Calculated properties

Calculations on Mn3Pt4Ni4 (space group Immm) (-2.25% biaxial strain in the (001) plane) with DFT-PBEsol (remark: not the ground state) yield a longest Mn–X distance (X = first-shell neighbor) of 2.859 angstrom and an ε_⊥ (normal to the (001) plane) of 2.021 %.

With MACE-MPA-0 (machine-learned potential), we obtain for Ti3Ni2Ga3 (space group P-62m) an atomic volume of 15 Å³/atom.

With DFT-HSE06, we obtain for RbAgSiCl6 (space group P312) (at 1 GPa) an absorption edge at α = 10 μm⁻¹ of 6.434 eV, a reflectance at 589 nm of 6.717 %, a RI at 589 nm of 1.700, a k (589 nm) of 0.000, a RI at 193 nm of 2.059 and a k (193 nm) of 0.147.

Calculations on La2SbSe (space group Fd-3m) with DFT-PBEsol yield an average DOS within approximately ±0.4 eV of the Fermi level of 0.448 states/eV per atom.

With PBEsol+DMFT, we obtain for V2MoTe6 (space group C2/m) a maximum dynamically screened moment of a d shell in the paramagnetic state of 0.291 Bohr magnetons, a largest instantaneous d-electron local moment of 1.933 Bohr magnetons and a quasiparticle mass enhancement of 1.238.

Calculations on Pt2In (space group P63/mmc) ((0001)-plane biaxial strain: -1%) with DFT-r2SCAN yield an ε_⊥ (normal to the (0001) plane) of 0.718 %.

With B3PW91, we obtain for Cs2KYBr6 (space group Fm-3m) ((001)-plane biaxial strain: +2.4%) a computed energy gap of 5.8 eV.

Calculations on AmO2 (americium(IV) oxide) (space group I41/amd) with DFT-r2SCAN yield a ΔH_f of -3.0 eV per atom. When AmO2 (Fm-3m) is measured, the formation enthalpy is -932.3 kJ/mol (298 K, solution calorimetry).

Calculations on Ba5SnS6 (space group C2/m) ((100)-plane biaxial strain: -3%) with DFT-HSE06 yield a computed direct band gap of 2.695 eV and an average of the two in-plane principal stresses (tension taken as positive) of -2.314 GPa.

With DFT-HSE06, we obtain for Fe6In2SnPb3 (space group Imm2) (at a pressure of 9 GPa) (remark: not the ground state) an average DOS within approximately ±0.4 eV of the Fermi level of 0.330 states/eV per atom, a DOS spin polarization near E_F of -9.97 % and a largest local magnetic moment (spin contribution) of 2.925 Bohr magnetons.

Calculations on YTaO4 (yttrium orthotantalate) (space group Cmc21) (-3% [001] uniaxial strain) with DFT-r2SCAN yield an atomic volume of 13 Å³/atom. Experiment gives unstrained YTaO4 (P2/c) a volume of 12.25 Å³/atom (diffraction).

With MACE-MPA-0 (machine-learned potential), we obtain for LaLuO3 (space group Imma) an atomic volume of 15 Å³/atom.

With N12, we obtain for VCo3Ni2 (space group C2/m) a magnetic moment per atom of 0.4 μB per atom.

With SevenNet-0 (machine-learned potential), we obtain for Pb3In2O6 (space group I4/mmm) (remark: without LO-TO splitting) a highest Γ-point phonon frequency of 550 cm⁻¹.

With DFT (LDA), we obtain for SbS (space group P-3m1) (under biaxial strain of +1% in the (0001) plane, other dimensions fixed) an elastic strain energy of 1.967 meV per atom and an average of the two in-plane principal stresses (tension taken as positive) of 1.334 GPa.

Calculations on Sn4Si9C (space group Cm) with PET-MAD-S 1.6 (machine-learned potential) yield a ΔH_f of 0.3 eV per atom.

With PET-MAD-S 1.6 (machine-learned potential), we obtain for In5AsAlP7 (space group R3m) a lowest optical-branch frequency at the BZ center (negative for an imaginary mode) of 32.03 cm⁻¹.

Calculations on Au7Pb (space group Fm-3m) with WC (remark: without LO-TO splitting) yield a highest Γ-point phonon frequency of 160 cm⁻¹.

Calculations on In2Ga4AlP7 (space group R3m) with PET-OMAD-S (machine-learned potential) (remark: without LO-TO splitting) yield a highest Γ-point phonon frequency of 437 cm⁻¹.

With DD-r²SCANH, we obtain for Ge3Si3N8 (space group R3) ((0001)-plane biaxial strain: +0.75%) a computed direct band gap of 5.105 eV.

Calculations on HfZrTiS3Se3 (space group Cm) with r²SCAN+D3(BJ) yield an absorption edge at α = 10 μm⁻¹ of 1.385 eV, a reflectance at 589 nm of 44.40 %, a RI at 589 nm of 3.551, a k (589 nm) of 2.199, a RI at 193 nm of 1.822 and a k (193 nm) of 1.781.

With DFT-HSE06, we obtain for RhCo3Ni2Ga6 (space group I4/mmm) (at the lattice parameters of RhCo3Ni2Al6) a computed energy gap of 0.0 eV.

Calculations on WTi4C5 (space group R3m) with DFT-PBEsol yield a ΔH_f of -0.2 eV per atom.

Calculations on WMo3Se8 (space group P-6m2) ((0001)-plane biaxial strain: -1%) with MACE-MPA-0+D3(BJ) (machine-learned potential) yield an elastic strain energy of 2.758 meV per atom and an average of the two in-plane principal stresses (tension taken as positive) of -2.221 GPa.